Compound & Space group & Case & Functional & Remark & Magnetic moment [Bohr magnetons per atom] & experiment \\
\hline
PdNiF6 & R-3 & +0.75% shear, axes [0001] and [11-20] & WC & - & 0.25 & unstrained PdNiF6 (LiSbF6 type, R-3): saturation moment per atom 0.177 μB (4.2 K, magnetization vs 1/H) \\
Heusler FeCo2Ge & Fm-3m & +1.6% uniaxial strain along [111], other dimensions held & DFT (r2SCAN) & - & 1.50 & unstrained FeCo2Ge (Fm-3m): saturation moment per atom 1.427 μB (polycrystal, 1.8 K, VSM) \\
barium iron tantalate & Fm-3m & - & LDA+U & not the ground state & 0.50 & - \\
GdCuOSe & P4/nmm & +0.75% strain applied along the [100] axis & hybrid DFT (HSE06) & - & 1.75 & - \\
ordered VMo0.5W0.5O5 & P-4 & - & r2SCAN+D3(BJ)-ATM & not the ground state & 0.14 & - \\
Mn2Ge & P6_3/mmc & (0001) biaxial strain, ε = +1% & DFT (r2SCAN) & - & 2.18 & - \\
AgPtNiZn & I-4m2 & at the lattice parameters of MgPtNiZn & LDA (VWN) & - & 0.00 & - \\
ferrous oxide & P4_2/mmc & - & DFT-PBEsol & not the ground state & 1.02 & - \\
NiCrF6 & R-3 & - & PBEsol0 & - & 0.00 & - \\
SmIrPt & Imma & at the lattice parameters of LaIrPt & DFT-PBEsol & - & 1.86 & - \\
AlB2-type manganese diboride & - & - & DFT (r2SCAN) & - & 0.00 & saturation moment per atom 0.0833 μB (AlB2 type, bulk magnetic measurements) \\
VRh & Pm-3m & - & AM05 & - & 0.79 & - \\
RhNi2Ag3 & P4/mmm & at the lattice parameters of RhNi2Zn3 & PBEsol+SOC & - & 0.20 & - \\
titanium monoarsenide & P-6m2 & (0001) biaxial strain, ε = -3% & DFT-PBEsol & - & 0.33 & - \\
Co7In & Fm-3m & on the lattice of Rh7In & r2SCAN+rVV10 & - & 1.60 & - \\
Sc2TiTe4 & Cmmm & - & HSE12 & - & 0.26 & - \\